{"compound": "Cu2TeY2", "space_group": "P-6m2, no. 187", "method": "r2SCAN+rVV10", "mean atomic volume [A^3/atom]": 23}
{"compound": "Au3PSSe3", "space_group": "Cm, no. 8", "method": "r2SCAN", "mean atomic volume [A^3/atom]": 24}
{"compound": "CaS3Sr2", "space_group": "P-3m1, no. 164", "method": "MACE-MPA-0+D3(BJ) (machine-learned potential)", "mean atomic volume [A^3/atom]": 25}
{"compound": "H2La2STe", "space_group": "P-3m1, no. 164", "method": "PBEsol", "mean atomic volume [A^3/atom]": 20}
{"compound": "Cs2F6InTl", "space_group": "Fm-3m, no. 225", "method": "OFR2", "mean atomic volume [A^3/atom]": 21}
{"compound": "HfNb2", "space_group": "Cmmm, no. 65", "method": "HSE06", "mean atomic volume [A^3/atom]": 19}
{"compound": "HfSe6Te2Zr3", "space_group": "P3m1, no. 156", "method": "r2SCAN+D3(BJ)", "mean atomic volume [A^3/atom]": 27}
{"compound": "Fe2Ga2Ge", "space_group": "P-3m1, no. 164", "method": "HSE06", "remark": "not the ground state", "mean atomic volume [A^3/atom]": 16}
{"compound": "CuNi2Pt2Ru3", "space_group": "Fmmm, no. 69", "method": "PET-MAD-S 1.6 (machine-learned potential)", "mean atomic volume [A^3/atom]": 13}
{"compound": "3R-CuO2Sc", "system": "uniaxial [1-100] strain of -1.6%", "method": "r2SCAN", "mean atomic volume [A^3/atom]": 13, "observed": "unstrained CuO2Sc (R-3m): volume = 12.75 Å³/atom (diffraction)"}
{"compound": "Hf4N2SnZn", "space_group": "P-6m2, no. 187", "method": "SevenNet-l3i5 (machine-learned potential)", "mean atomic volume [A^3/atom]": 16}
{"compound": "B3N2P", "space_group": "I-4m2, no. 119", "system": "uniaxial [110] strain of -2.4%", "method": "PET-MAD-S 1.6 (machine-learned potential)", "mean atomic volume [A^3/atom]": 7}
{"compound": "Cd2La2CuAgP4", "space_group": "Cm", "method": "PBEsol", "mean atomic volume [A^3/atom]": 21}
{"compound": "AuIn3P4", "space_group": "I-42m, no. 121", "method": "r2SCAN+SOC", "mean atomic volume [A^3/atom]": 25}
{"compound": "Cd2S2Se3Zn3", "space_group": "Imm2, no. 44", "system": "uniaxial [010] strain of -1.5%", "method": "r2SCAN", "mean atomic volume [A^3/atom]": 24}
{"compound": "Al2NbTa3V6", "space_group": "R3m, no. 160", "method": "BEEF-vdW", "mean atomic volume [A^3/atom]": 15}